crystal & space group & system & functional & remark & result & lab value \\
\hline
IrPt & P-3m1 & superlattice, 2/2 stacking & PBEsol & - & mass per unit volume 22.03 g/cm3; nearest-neighbor distance averaged over all atoms 2.692 Å; cell parameter a 2.722 Å; cell parameter along the c axis 9.100 Å; mean Ir–neighbor distance (12 nearest neighbors) 2.721 Å; mean Pt–neighbor distance (12 nearest neighbors) 2.766 Å & - \\
LiSbS2 & P4/mmm & - & r2SCAN & - & enthalpy of formation -0.72 eV per atom & - \\
A15 Nb3In & - & - & PBEsol & - & atomic volume 18.2 Å³ per atom & volume = 18.64 Å³/atom (diffraction) \\
Sb2Se2Te & - & sheet, two layers, parallel, Se over Se & r²SCAN+D3(BJ) & - & electron affinity χ 4.58 eV & - \\
ZrTiWN3 & P3m1 & - & PET-MAD-S 1.6 (machine-learned potential) & doubtful: it relaxed to a cell whose proportions differ from the given one's by over 8% & enthalpy of formation -1.23 eV per atom & - \\
ZrTiN & Pmn2_1 & - & PBEsol & doubtful: it includes the strain energy of another functional's geometry & enthalpy of formation -1.39 eV per atom & - \\
ordered Hf0.5Zr0.5N & P-6m2 & - & PBEsol & - & enthalpy of formation -1.94 eV per atom & - \\
PdPtGeSi & Pm & 1 + 1 superlattice & PET-OMAD-S (machine-learned potential) & - & atomic volume 15.4 Å³ per atom & - \\
YTaSi2 & Pmc21 & - & r2SCAN & - & atomic volume 17.8 Å³ per atom & - \\
FeCoNi & I4mm & - & LDA & - & calculated bandgap 0.00 eV & - \\
ordered Hf0.5Ti0.5O2 & P-42_1m & superlattice, 2/2 stacking & PBEsol & - & static k value 137.2 & Hf0.5Ti0.5O2 (phase not stated): static permittivity = 34.6 (ceramic, furnace-cooled (low) form) \\
La3Sc & Imm2 & - & r2SCAN & - & atomic volume 34.4 Å³ per atom & - \\
SbGaSe2S & - & 2D slab, double layer, interlayer rotation 180°, Se at the S top site & HSEsol & doubtful & ionization potential 5.61 eV & - \\
Fe6NiPt & P4/mmm & superlattice, 1/1 stacking & EAM (force field) & doubtful: it relaxed to a cell whose proportions differ from the given one's by over 8% & single-crystal elastic constant C44 124.1 GPa; isotropic Poisson ratio (VRH) 0.319; longitudinal wave speed c_L in a polycrystal 5.309 km/s; polycrystalline transverse sound velocity 2.737 km/s; θ_D from the mean sound velocity 403.9 K & - \\
CuI & - & sheet, two layers, turned 180°, I over a hollow & r²SCAN+D3(BJ) & - & binding energy per unit area between the two layers 0.270 J/m2 & - \\
InScSTe2 & - & 2D slab, 2L, θ = 180°, S aligned over a subsurface Te atom & PBE & doubtful & electron affinity χ 4.64 eV & - \\
LaYAl2O6 & R-3 & superlattice, 2/2 stacking & SevenNet-0 (machine-learned potential) & - & atomic volume 10.8 Å³ per atom & - \\
η-AuSn4 & Ccce & - & LDA & - & density of states N(E) averaged over approximately E_F ± 0.4 eV 0.466 states/eV per atom & - \\
ordered Cs0.5Rb0.5O & Pmmn & superlattice, 3/3 stacking & PBEsol & - & mass per unit volume 4.421 g/cm3; nearest-neighbor distance averaged over all atoms 2.177 Å; cell parameter a 4.229 Å; unit-cell edge length b 6.158 Å; cell parameter along the c axis 21.67 Å; mean Rb–neighbor distance (6 nearest neighbors) 2.842 Å & - \\
In2Ga2P2BiSb & P3m1 & superlattice, 1/1 stacking & PET-MAD-S 1.6 (machine-learned potential) & - & enthalpy of formation -0.10 eV per atom & - \\
CuAgIn2S4 & P-4m2 & 1 + 1 superlattice & PBEsol & - & enthalpy of formation -0.47 eV per atom & - \\
ordered Hg0.5Zn0.5Se0.5S0.5 & P3m1 & superlattice, 3/3 stacking & PBE & - & enthalpy of formation -0.41 eV per atom & - \\
cubic perovskite SrZrO3 & - & - & PW91 & - & calculated bandgap 3.39 eV & - \\
ordered Ba0.5Sr0.5Hf0.5Zr0.5O3 & P4/mmm & superlattice, 2/2 stacking & RPBE & - & calculated bandgap 3.34 eV & - \\
MgInNb6 & Pm-3 & superlattice, 1/1 stacking & PET-MAD-S 1.6 (machine-learned potential) & - & Voigt–Reuss–Hill shear modulus 20.38 GPa; E_VRH 58.17 GPa; maximum phonon frequency at Γ (simulation cell) 271.8 1/cm & - \\
PtSe2 & - & 2D slab, 2L, θ = 180°, Se atop Se & PBE+D3(BJ) & - & binding energy per unit area between the two layers 0.280 J/m2 & - \\
ScLuO3 & P3m1 & - & PBE & - & calculated bandgap 3.63 eV & - \\
LiAlPI & P6_3mc & - & PBEsol & - & cell parameter a 4.251 Å; cell parameter along the c axis 13.18 Å; mass per unit volume 3.088 g/cm3; nearest-neighbor distance averaged over all atoms 2.422 Å; mean I–neighbor distance (4 nearest neighbors) 2.943 Å & - \\
Al3Ga3As2Sb4 & Pm & superlattice, 1/1 stacking & r2SCAN & - & enthalpy of formation -0.30 eV per atom & - \\
ordered Ba0.5Sr0.5MnO3 & P-3m1 & superlattice, 2/2 stacking & r2SCAN & not the ground state & net magnetization 0.60 μB/atom & - \\
NaBiSe2 & P3m1 & - & r2SCAN & - & atomic volume 33.4 Å³ per atom & - \\
YScAlInN4 & Cm & 1 + 1 superlattice & SCAN & doubtful: it includes the strain energy of another functional's geometry & enthalpy of formation -1.26 eV per atom & - \\